Simulation summary

Task: estimate the revPBE+D3(BJ) result for a nanosheet of vulcanite (cupric telluride) (2-layer).
Answer: density of states N(E) averaged over approximately EF ± 0.2 eV 0.353 states/eV per atom

Task: estimate the MACE-MPA-0 (machine-learned potential) result for tetragonal Sr4Sb4Bi3P (#107).
Answer: ΔEf -0.50 eV/atom

Q: What does r²SCAN give for monoclinic Mo2PAs3 (#8)?
A: The density of states N(E) averaged over approximately EF ± 0.4 eV is 0.304 states/eV per atom.

Task: estimate the MACE-MPA-0+D3(BJ) (machine-learned potential) result for monoclinic CaSrLi8B4O12 (#10).
Answer: Hill shear modulus 33.37 GPa, Hill-averaged Young's modulus 88.01 GPa, highest Gamma-point phonon wavenumber of the calculated cell 1305 cm^-1, enthalpy of mixing ΔH_mix from the Pnnm end members Li4CaB2O6 and Li4SrB2O6 1.855 meV/atom, νH 0.319 and isotropic aggregate VP 6.956 km/s

Task: estimate the PBE+D3(BJ) result for a (11-20)-oriented surface of rhombohedral tetraaluminium tricarbide (d_slab = 6.7 Å).
Answer: ionization energy 4.64 eV

Q: What does PBE give for the neutral silicon self-interstitial in fluorite-type cobalt disilicide (#225) (simulation box of 24 atoms)?
A: The density of states N(E) averaged over approximately EF ± 0.4 eV is 0.225 states/eV per atom.

Q: What does vdW-DF-cx give for a (11-20)-oriented surface of trigonal Ga2InAs3 (#156) (d_slab = 8.3 Å)?
A: The conduction band minimum below the vacuum level is 3.91 eV.

Q: What does r²SCAN give for hexagonal Ni6PGaSn (#174)?
A: The calculated energy band gap is 0.00 eV.

Q: What does PBEsol give for a (10-10)-oriented surface of rhombohedral NiPd (#166) (d_slab = 3.8 Å)?
A: The mean NN distance is 2.452 angstrom, the z_max − z_min of the slab's atomic positions is 2.778 angstrom and the minimum nearest-neighbour distance is 2.336 angstrom.

Q: What does PET-OMat-S (machine-learned potential) give for a nanosheet of monoclinic ZrHfSe2Te2 (#6) (1 layer thick) (remark: doubtful: it includes the strain energy of another functional's geometry)?
A: The ΔEf is -1.10 eV/atom.

Task: estimate the SevenNet-0 (machine-learned potential) result for triclinic Li8Se3SO16 (#1).
Answer: Hill shear modulus 15.39 GPa, Hill-averaged Young's modulus 40.22 GPa, highest Gamma-point phonon wavenumber of the calculated cell 1069 cm^-1, enthalpy of mixing ΔH_mix from the P21/c end members Li2SO4 and Li2SeO4 2.228 meV/atom, νH 0.306 and isotropic aggregate VP 4.625 km/s

Task: estimate the PBE result for cubic AlZr3 (#221).
Answer: a-axis length 4.381 angstrom, density 5.936 g/cm³, mean NN distance 3.098 angstrom and minimum nearest-neighbour distance 3.098 angstrom
Measurements on it find a = 4.372 Å (Cu3Au type) and a density of 5.971 g/cm³ (X-ray density).

Q: What does PBEsol give for the (111) surface of L12 ScIn3 (Pm-3m) (7.7 Å film) (remark: doubtful)?
A: The density of states N(E) averaged over approximately EF ± 0.2 eV is 0.670 states/eV per atom.

Task: estimate the PET-OMat-S (machine-learned potential) result for a (100)-oriented surface of C54 titanium digermanide (d_slab = 5.1 Å).
Answer: E_surf 0.92 J m⁻²

Q: What does PBEsol give for the (010) surface of KNa2Cl3 (Immm) (11.8 Å film)?
A: The conduction band minimum below the vacuum level is 1.49 eV.

Task: estimate the PBEsol result for L12 PtFe3.
Answer: ΔEf -0.04 eV/atom

Task: estimate the PBE result for a (100)-oriented surface of tetragonal Zr2CsAs2 (#139) (d_slab = 9.1 Å).
Answer: density of states N(E) averaged over approximately EF ± 0.2 eV 0.638 states/eV per atom

Task: estimate the LDA result for a (110)-oriented surface of zinc-blende gallium monophosphide (d_slab = 3.9 Å).
Answer: conduction band minimum below the vacuum level 3.98 eV
In experiments on it, the electron affinity is 3.74 eV ((110) face, photoemission ionisation energy less the band gap).

Task: estimate the rev-vdW-DF2 result for Sb substituting for S in TaMoS2Se2 (P-6m2) (under -3% of biaxial strain in the (0001) plane (on the ordered crystal's own axes), 1 in 8).
Answer: substitutional energy 2.61 eV

Q: What does WC give for nitrogen on the oxygen site (next to 1 Hf, 1 Ti and 1 V) in monoclinic VTiHf2O8 (#8) (6.25% N doping)?
A: The net μ_spin per cell is 1 Bohr magnetons and the largest local spin magnetic moment μ_spin is 0.745 Bohr magnetons.

Task: estimate the HSE03 result for neutral lithium on the tantalum site in ferroelectric lithium metatantalate (simulation box of 40 atoms).
Answer: calculated largest gap near EF 1.946 eV, calculated gap between the highest occupied and lowest unoccupied levels 0.000 eV, net μ_spin per cell 4 Bohr magnetons and largest local spin magnetic moment μ_spin 0.808 Bohr magnetons
In experiments on undoped LiTaO3 (R3c), the band gap is 4.8 eV (powder, UV-vis diffuse reflectance).

Task: estimate the PBEsol result for a neutral missing aluminum atom (site 2 of 3) in trigonal Al3Ti3Si2C4 (#156) (simulation box of 48 atoms).
Answer: density of states N(E) averaged over approximately EF ± 0.4 eV 0.275 states/eV per atom

Task: estimate the rSCAN result for the (111) surface of PbF2 (Fm-3m) (10.4 Å film) (remark: doubtful: it includes the strain energy of another functional's geometry).
Answer: E_surf 0.28 J m⁻²

Task: estimate the r2SCAN+rVV10 result for bismuth on the tellurium site in rhombohedral Sb2Se2Te (#160) (14.3% Bi doping).
Answer: calculated largest gap near EF 0.449 eV and calculated gap between the highest occupied and lowest unoccupied levels 0.000 eV

Q: What does PBE+D3(BJ) give for monoclinic Sn5MgO6 (#8)?
A: The ΔEf is -1.49 eV/atom.

Q: What does r²SCAN give for orthorhombic In3AsP2 (#36)?
A: The harmonic average of the effective mass of holes over crystal directions is 0.160 m0.

Q: What does PBEsol give for Re2MoO9 (Cmmm) (remark: doubtful)?
A: The density of states N(E) averaged over approximately EF ± 0.4 eV is 0.302 states/eV per atom.

Task: estimate the GFN1-xTB (tight binding) result for antimony on the silicon site (site 2 of 2) in rhombohedral Si4Ge3C (#160) (biaxial ε∥ = +3% on (111), doping level 1/16).
Answer: density of states N(E) averaged over approximately EF ± 0.4 eV 0.151 states/eV per atom

Task: estimate the PBE result for trigonal WMo2Ta3N6 (#143) (remark: doubtful: it includes the strain energy of another functional's geometry).
Answer: enthalpy of mixing ΔH_mix from the P-6 end members TaMoN2 and TaWN2 1.031 meV/atom

Task: estimate the LDA result for a neutral missing chlorine atom (site 3 of 4) in monoclinic TiHfCl8 (#3) (simulation box of 30 atoms).
Answer: net μ_spin per cell 0.999 Bohr magnetons and largest local spin magnetic moment μ_spin 0.786 Bohr magnetons

Q: What does r2SCAN+rVV10 give for a nanosheet of rhombohedral tantalum disulphide (TaS2) (#166) (2-layer)?
A: The density of states N(E) averaged over approximately EF ± 0.2 eV is 0.487 states/eV per atom.

Q: What does PBEsol give for rhombohedral MoTiSrBa2O8 (#160)?
A: The mean atomic volume is 16.1 Å^3/atom.